Al4PAs2Sb (space group R3m), under uniaxial strain of +0.5% in the [0001] direction
functional: MACE-MPA-0 (machine-learned potential)
lowest optical phonon at the zone centre (negative if imaginary): 53.59 cm⁻¹

CuGaBr4 (space group P2/m)
functional: PBE+D3(BJ)
shear modulus (Hill average): 11.26 GPa
Young's modulus (Hill average): 29.18 GPa
Poisson's ratio (Hill average): 0.295

ordered Cd0.5Zn0.5Te (space group R3m), -1.2% equibiaxial strain in (0001)
functional: HSE06@PBE
calculated band gap: 1.35 eV

Ru2GeSi (space group P4/mmm)
functional: DFT-PBE
density of states within about 0.2 eV of the Fermi level: 0.171 states/eV per atom
mean Fermi velocity: 8.108 10⁵ m/s

Cs4BiNbCl12 (space group P-3m1)
functional: hybrid DFT (HSE06)
calculated smallest direct gap: 1.683 eV

PbFCl-type zirconium oxide sulfide, under uniaxial strain of -3% in the [110] direction
functional: DFT-PBEsol
lattice constant a: 3.529 Å
lattice constant c: 6.386 Å
density: 5.821 g/cm³
mean distance to the nearest neighbour: 2.343 Å
shortest distance from O to its first shell of neighbours: 2.167 Å
longest distance from O to its first shell of neighbours: 2.167 Å
expt.: unstrained ZrOS (cubic, P213): density 4.87 g/cm³

BiSbTe3 (space group R3m)
functional: PBE+D3(BJ)
lattice constant a: 4.329 Å
lattice constant c: 30.10 Å
density: 7.277 g/cm³
mean distance to the nearest neighbour: 3.062 Å
shortest distance from Bi to its first shell of neighbours: 3.063 Å
longest distance from Bi to its first shell of neighbours: 3.232 Å

Bi2Se2Te, ultrathin sheet
functional: DFT-PBEsol
remark: doubtful
ionization energy: 5.92 eV

Ba2ZrTiO6 (space group P4/mmm), -1% biaxial strain in the (110) plane
functional: DFT-PBE
energy relative to the unstrained cell: 3.097 meV/atom
mean in-plane stress, positive in tension: -3.327 GPa

h-boron nitride (space group P63/mmc), under uniaxial strain of +1.6% in the [11-20] direction
functional: rev-vdW-DF2
energy relative to the unstrained cell: 5.722 meV/atom
uniaxial stress, positive in tension: 12.92 GPa

indium monobismuthide (space group P4/nmm), under uniaxial strain of +2.4% in the [001] direction
functional: PET-OMat-S (machine-learned potential)
remark: without LO-TO splitting
top optical phonon: 127 cm-1

ordered Zr1.5Ti1.5C2 (space group P3m1)
functional: DFT-PBE
remark: doubtful
density of states within about 0.2 eV of the Fermi level: 0.254 states/eV per atom

Pb2CGe (space group P3m1)
functional: PET-MAD-S 1.6 (machine-learned potential)
remark: doubtful: it includes the strain energy of another functional's geometry
energy of formation: 1.01 eV/atom

β-cristobalite-type germanium(IV) oxide (space group I-42d)
functional: DFT-PBEsol
calculated band gap: 3.60 eV
expt.: GeO2 (amorphous): optical gap 5.6 eV (absorption edge, fused glass)

W2CO (space group Cc), under 2 GPa pressure
functional: DFT (r2SCAN)
density of states within about 0.4 eV of the Fermi level: 0.352 states/eV per atom

ordered Sn0.25Si0.75O2 (space group C2), under uniaxial strain of +3% in the [010] direction
functional: DFT-PBEsol
energy relative to the unstrained cell: 0.797 meV/atom
uniaxial stress, positive in tension: 0.839 GPa

PbY2ZrO6 (space group R32)
functional: MACE-MPA-0 (machine-learned potential)
volume: 15.3 Å³/atom

NbWSe4 (space group P-3m1), -1.6% equibiaxial strain in (0001)
functional: r2SCAN+D3(BJ)
lattice constant a: 3.321 Å
lattice constant c: 26.02 Å
density: 7.917 g/cm³
mean distance to the nearest neighbour: 2.551 Å
shortest distance from Nb to its first shell of neighbours: 2.568 Å
longest distance from Nb to its first shell of neighbours: 2.569 Å

LaFe2P2 (space group I4/mmm)
functional: PET-MAD-S 1.6 (machine-learned potential)
volume: 16.0 Å³/atom

GeSb2Se4, ultrathin sheet
functional: DFT (LDA)
remark: doubtful
ionization energy: 4.85 eV

wurtzite indium monoarsenide (space group P63mc)
functional: GFN1-xTB (tight binding)
shear modulus (Hill average): 14.08 GPa
Young's modulus (Hill average): 38.80 GPa
elastic constant C11: 72.19 GPa
elastic constant C12: 45.87 GPa
elastic constant C13: 37.85 GPa
elastic constant C33: 90.82 GPa
expt.: InAs (F-43m): shear modulus 29.5 GPa (isotropic average of measured elastic constants), Young's modulus 74 GPa

In2AlAs2Sb (space group Imm2)
functional: AM05
lowest optical phonon at the zone centre (negative if imaginary): 46.68 cm⁻¹

ZrSiC2 (space group P3m1), ordered, space group P3m1, 25% unlike pairs
functional: DFT-PBE
density: 4.430 g/cm³
mean distance to the nearest neighbour: 1.990 Å

Pd (space group Fm-3m), at 2.5 GPa
functional: PET-MAD-S 1.6 (machine-learned potential)
volume: 14.7 Å³/atom
expt.: Pd (Fm-3m) at ambient pressure: volume 14.71 Å³/atom (diffraction)